First-principles data

DFT (PBEsol) run on Al₂SSe₂ (space group Cc), (010) biaxial strain, ε = -1% (remark: without LO-TO splitting) finished: highest-frequency Γ mode without LO–TO splitting = 484 cm⁻¹
hybrid DFT (HSE06) run on Ta₂GeC (space group P6₃/mmc) finished: lowest zone-center optical phonon frequency (negative if imaginary) = 79.89 cm⁻¹
r2SCAN+D3(BJ) run on CdHg2Zn2Se5 (space group R3m) finished: directionally averaged hole effective mass (harmonic mean) = 0.118 m_0
DFT (LDA) run on ordered GeS₀.₂Te₀.₈ (space group R3̄m) (remark: doubtful: the gap is so narrow that the bands may be inverted) finished: directionally averaged hole effective mass (harmonic mean) = 0.020 m_0
hybrid DFT (HSE06) run on Nb₂Fe₃Sn₂ (space group R3m) finished: volume per atom = 15.2 Å3/atom
DFT (r2SCAN) run on Sc₂O₂Se (space group P3̄m1) finished: θD from elastic constants = 552.3 K
r2SCAN+SOC run on ScAg5Si (space group P4/mmm) finished: electronic density of states near the Fermi level (within about 0.2 eV) = 0.483 states/eV per atom
PET-OMAD-S+D3(BJ) (machine-learned potential) run on B₇P₂As₃Sb₂ (space group R3m) finished: lowest zone-center optical phonon frequency (negative if imaginary) = 56.92 cm⁻¹, average lattice thermal conductivity at 300 K = 135.7 W/(m·K), κL perpendicular to c at 300 K = 179.7 W/(m·K), κph ∥ c at 300 K = 47.68 W/(m·K), orientation-averaged phonon thermal conductivity at 300 K for isotopically pure material = 147.2 W/(m·K)
DFT (PBEsol) run on Sr₃HgF₈ (space group Pm3̄m) finished: calculated E_gap = 3.15 eV
DFT (PBEsol) run on Ba₂CuAl (space group R3m) finished: electronic density of states near the Fermi level (within about 0.2 eV) = 0.827 states/eV per atom, ⟨vF⟩ = 2.730 10⁵ m/s, Voigt–Reuss–Hill shear modulus = 4.95 GPa, VRH Young's modulus = 13.07 GPa, stiffness matrix element C11 = 26.62 GPa, stiffness matrix element C12 = 8.93 GPa
rVV10 run on germanium monosulfide (space group Pmn2₁) finished: calculated min. direct gap = 0.977 eV [measured: GeS (Pnma): smallest direct gap = 1.59 eV (single crystal, 295 K, photoreflectance)]
hybrid DFT (HSE06) run on GeSiC (space group Imm2) finished: volume per atom = 14.2 Å3/atom